DFT results

1. ScAg2 in I4/mmm: PBEsol density of states within about 0.2 eV of the Fermi energy 0.402 states/eV per atom, ⟨vF⟩ 5.176 10⁵ m/s, melting point 1440 K; vs expt.: melting point = 1450 K (polycrystal, DTA on heating)
2. Sn₃SiC₂ in P3m1: r2SCAN+rVV10 density of states within about 0.2 eV of the Fermi energy 0.261 states/eV per atom